Tl₂MoNaF₆ (Fm3̄m); PBEsol+DMFT; largest lasting moment of a d shell in the paramagnet: 2.857 μB; largest instantaneous moment of a d shell: 2.954 μB
AlTiIrNb (F4̄3m); DFT (r2SCAN) (remark: not the ground state; without LO-TO splitting); highest zone-center phonon: 312 cm⁻¹
orthorhombic Sb₂Se₃, -1% biaxial strain in the (010) plane; SevenNet-0+D3(BJ) (machine-learned potential); lowest optical phonon at the zone centre (negative if imaginary): 18.03 cm⁻¹
Ni₂LaMgAs₂ (P3̄m1); r²SCAN+rVV10; volume: 17.2 Å³ per atom
ordered Ba₀.₂₅Sr₀.₇₅S (P4/mmm); GW (G0W0 from PBEsol); calculated smallest direct gap: 3.678 eV
ordered BeS₀.₅Se₀.₅ (I4̄2d); SevenNet-l3i5 (machine-learned potential); volume: 15.9 Å³ per atom
TaFeF₆ (Fm3̄m), +2% uniaxial strain along [001]; CHGNet 0.3.0 (machine-learned potential); volume: 17.2 Å³ per atom
AgY₃Mg₂ (P4/mmm), on the lattice of Mg2Sc3Ag; DFT (PBEsol); resistivity from phonons at 300 K (in the basal plane): 39.42 μΩ cm; resistivity from phonons at 300 K (along c): 59.81 μΩ cm; electron-phonon coupling constant λ: 0.354; electrons' mean free path at 300 K: 4.506 nm
YHfB4 (P6/mmm); DFT (r2SCAN); resistivity times mean free path, ρλ (along c): 15.55 10⁻¹⁶ Ω m²
ZnSrOTe (P6₃mc), +1.5% biaxial strain in the (10-10) plane; DFT (r2SCAN); energy relative to the unstrained cell: 2.882 meV/atom; mean in-plane stress, positive in tension: 1.285 GPa
Ni₃PtGe₂ (P4mm); DFT (r2SCAN); resistivity times mean free path, ρλ (along c): 33.54 10⁻¹⁶ Ω m²
Sn₂AgNi₂Pd (Cmmm), +1.6% biaxial strain in the (100) plane; DFT (PBEsol); density of states within about 0.2 eV of the Fermi level: 0.511 states/eV per atom; energy relative to the unstrained cell: 4.220 meV/atom; mean in-plane stress, positive in tension: 2.464 GPa
NiPtAl₄ (Cmmm); DFT (r2SCAN); elastic Debye temperature: 321.6 K
Ga₂Y (P6/mmm); DFT (PBEsol); density of states within about 0.4 eV of the Fermi level: 0.434 states/eV per atom; highest zone-centre vibration of the computed cell: 278.6 cm⁻¹; Drude plasma energy (mean over directions): 4.893 eV; Drude plasma energy (in the basal plane): 5.171 eV; Drude plasma energy (along c): 4.283 eV; resistivity times mean free path, ρλ (mean over directions): 14.31 10⁻¹⁶ Ω m²
GeSi₂ (P3̄m1), +1% biaxial strain in the (0001) plane; DFT (r2SCAN); volume: 21.2 Å³ per atom
ordered BeZn₀.₅Cd₀.₅S₂ (Pc); DFT (r2SCAN) (remark: without LO-TO splitting); highest zone-center phonon: 562 cm⁻¹
CaMgO₂ (R3̄m), on the lattice of MgCdO2; LDA+U; static dielectric constant: 12.0
Ge2SeTe (R3m), +2% biaxial strain in the (0001) plane; rev-vdW-DF2; energy relative to the unstrained cell: 5.206 meV/atom; mean in-plane stress, positive in tension: 1.542 GPa
AlGa₄BP₆ (P3m1); DFT (PBEsol); elastic constant C13: 46.44 GPa; elastic constant C33: 201.6 GPa; elastic constant C44: 49.36 GPa; Poisson's ratio (Hill average): 0.252; Vickers hardness (empirical estimate): 8.242 GPa; longitudinal speed of sound in a polycrystal: 6.662 km/s
ScRbO₂ (P6₃/mmc), at 3 GPa; hybrid DFT (HSE06); calculated band gap: 5.10 eV
YPbSnI₇ (Cm); DFT (PBEsol); formation energy: -1.10 eV per atom
SnMn₄Mg (F4̄3m); HISS+SOC; calculated band gap: 0.00 eV
SnGeSi (C2/m), -2.4% biaxial strain in the (100) plane; GFN1-xTB (tight binding); lowest optical phonon at the zone centre (negative if imaginary): 43.76 cm⁻¹
NiIrSi₂ (Pmm2); HSEsol; density of states within about 0.2 eV of the Fermi level: 0.206 states/eV per atom; mean Fermi velocity: 7.131 10⁵ m/s
ordered In₀.₅Ga₀.₅Se (R3m); PET-OMAD-S (machine-learned potential); shear modulus (Hill average): 19.48 GPa; Young's modulus (Hill average): 51.19 GPa; elastic constant C11: 72.64 GPa; elastic constant C12: 36.31 GPa; elastic constant C13: 32.44 GPa; elastic constant C33: 66.16 GPa
Sr2YLuAg2Se6 (Cm); hybrid DFT (HSE06); calculated band gap: 1.48 eV
ordered In₀.₄Ga₀.₆Sb (Imm2); DFT (r2SCAN); formation energy: -0.22 eV per atom
zincblende MgTe, +1% uniaxial strain along [001]; DFT-LDA; volume: 33.1 Å³ per atom; vs expt.: unstrained MgTe (P63mc): volume = 32.42 Å³/atom (diffraction)
cubic SrTiO3 (Pm-3m), +3.38% shear strain between [110] and [001]; hybrid DFT (HSE06); calculated band gap: 3.22 eV; vs expt.: unstrained SrTiO3 (cubic perovskite, Pm-3m): band gap = 3.2 eV
9R-BaRuO3 (R-3m), -3.6% uniaxial strain along [11-20]; DFT (r2SCAN); volume: 13.5 Å³ per atom; vs expt.: unstrained BaRuO3 (R-3m): volume = 13.78 Å³/atom (diffraction)
AlN (F-43m), -3% uniaxial strain along [110], other dimensions held; TM; energy relative to the unstrained cell: 12.91 meV/atom; uniaxial stress, positive in tension: -13.34 GPa
GaMoOBr₄ (C2), on the lattice of MoGaOCl4; DFT-LDA; density of states within about 0.2 eV of the Fermi level: 0.223 states/eV per atom; spin polarisation near the Fermi level: 37.91 %; largest spin moment on one atom: 0.763 μB